Simulation summary

1. NiGe (Pm3̄m): DFT-LDA electronic density of states near the Fermi level (within about 0.2 eV) 0.461 states/eV per atom, average Fermi velocity 6.862 10⁵ m/s
2. W₃V₂Hf (Cmmm): DFT-LDA mass density 15.22 g/cc, mean NN distance 2.590 Å, length of lattice vector a 3.091 Å, lattice parameter b 4.515 Å, unit-cell parameter c 13.00 Å, mean bond length between the Hf site and its 14 nearest neighbours 2.981 Å
3. ferroelectric LiNbO3 (R3c), -1% uniaxial strain along [11-20]: r2SCAN meta-GGA volume 11 Å³ per atom [lab value: unstrained LiNbO3 (R3c): volume 10.63 Å³/atom (293 K, diffraction)]
4. Ni₃Co₃FeGe (P4mm), -1.2% uniaxial strain along [100]: DFT (PBEsol) volume 11 Å³ per atom
5. AlGaInSb₃ (P3m1): DFT (PBEsol) volume 31 Å³ per atom
6. In₂Cu₂S₃Se (C2), -1.5% biaxial strain in the (001) plane, other dimensions held: DFT (PBEsol) energy relative to the unstrained structure 5.431 meV per atom, avg. in-plane stress (+ = tension) -2.611 GPa
7. Ni₅Pt₃Si₈ (Cm): PET-OMat-S (machine-learned potential) E_form -0.5 eV/atom
8. In₂NAs (R3m): DFT (PBE) (remark: doubtful) free-carrier plasma energy in the c direction 1.399 eV, ρ0λ along c 118.3 10⁻¹⁶ Ω m²
9. ZnCa₃O₄ (R3̄m): DFT-LDA direction-averaged hole mass mh (harmonic mean) 0.845 m0, Hill shear modulus 59.48 GPa, Young's modulus (Voigt–Reuss–Hill average) 156.2 GPa, ΔE (vs. Imm2 phase) -108.6 meV per atom, ν (Hill average) 0.313
10. OsNbLi₂O₆ (R3̄): rSCAN (remark: doubtful: it includes the strain energy of another functional's geometry) E_form -2.1 eV/atom
11. Sb₂Se₃ (Pnma), +3% uniaxial strain along [010]: r²SCAN+rVV10 computed smallest direct gap 0.917 eV [lab value: unstrained Sb2Se3 (orthorhombic, Pnma): smallest direct gap 1.17 eV (298 K)]
12. NdLaBr4, sheet: DFT (PBEsol) work function φ 3.8 eV
13. TaNiCa₃O₇ (I4mm): r2SCAN meta-GGA highest spin moment of any atom 1.050 μ_B
14. Al4SeS3 (Pm): PBE+SOC (remark: doubtful: it includes the strain energy of another functional's geometry) E_form -0.8 eV/atom
15. Ti₂Cr₂C₃Si (P3m1): DFT-LDA mass density 5.461 g/cc, mean NN distance 2.087 Å, length of lattice vector a 2.931 Å, unit-cell parameter c 21.56 Å, mean radius of the first coordination shell around the titanium site 2.072 Å
16. HfZrCN (R3m): DFT (PBEsol) mass density 10.19 g/cc, mean NN distance 2.281 Å, length of lattice vector a 3.240 Å, unit-cell parameter c 15.89 Å, mean bond length between the Zr site and its 6 nearest neighbours 2.308 Å